Calculated properties

formula, space group, case, theory, remark, result, lab value
hexagonal Hf4SbAsP2, #187, "(11-20)-oriented surface, 9.3 Å thick film", DFT (PBEsol), -, density of states within about 0.2 eV of the Fermi level 0.465 states/eV per atom, -
hexagonal PtRhLa2P2, #187, "(11-20)-oriented surface, 8.3 Å thick film", r2SCAN+D3(BJ), -, density of states within about 0.2 eV of the Fermi level 0.545 states/eV per atom, -
trigonal Ga2VNb3C2, #156, "(11-20)-oriented surface, 7.7 Å thick film", mBEEF, -, density of states within about 0.2 eV of the Fermi level 0.664 states/eV per atom, -
monoclinic Cr2FeSe4, #12, -, r2SCAN meta-GGA, -, density of states within about 0.2 eV of the Fermi level 0.387 states/eV per atom; spin polarisation near the Fermi level 31.80 %; largest spin moment on one atom 3.119 μB, "ordered moment = 3.4 μB (monoclinic, for Fe, neutron diffraction)"
orthorhombic Al3Zn2Y3, #63, "(110)-oriented surface, 8.1 Å thick film", HSE06 hybrid DFT, -, density of states within about 0.2 eV of the Fermi level 0.540 states/eV per atom, -
hexagonal Sc2N, #186, "(11-20)-oriented surface, 9.6 Å thick film", HISS, -, density of states within about 0.2 eV of the Fermi level 0.631 states/eV per atom, -
tetragonal MnMgGe, #129, -, DFT-LDA, -, density of states within about 0.2 eV of the Fermi level 0.525 states/eV per atom; spin polarisation near the Fermi level -25.62 %; largest spin moment on one atom 2.346 μB, "ordered moment = 3.3 μB (powder, for Mn, 2 K, neutron diffraction)"
La2Pd6In, P-3m1, "(10-11) surface, 3.9 Å film", DFT (PBEsol), -, density of states within about 0.2 eV of the Fermi level 0.539 states/eV per atom, -
tetragonal Zn2PdZr3, #123, "(110)-oriented surface, 9.4 Å thick film", DFT (PBEsol), -, density of states within about 0.2 eV of the Fermi level 1.129 states/eV per atom, -
tetragonal Ir5Mo4Mg, #123, "(110)-oriented surface, 7.8 Å thick film", DFT-LDA, doubtful, density of states within about 0.2 eV of the Fermi level 0.912 states/eV per atom, -
trigonal Ga2InNi2, #164, "(0001)-oriented surface, 9.7 Å thick film", HSE06 hybrid DFT, -, density of states within about 0.2 eV of the Fermi level 0.255 states/eV per atom, -
hexagonal TiZr2HfN4, #187, -, DFT (PBEsol), -, density of states within about 0.2 eV of the Fermi level 0.281 states/eV per atom; shear modulus (Hill average) 157.1 GPa; Young's modulus (Hill average) 394.8 GPa; elastic constant C11 518.5 GPa; elastic constant C12 152.0 GPa; elastic constant C13 129.7 GPa, -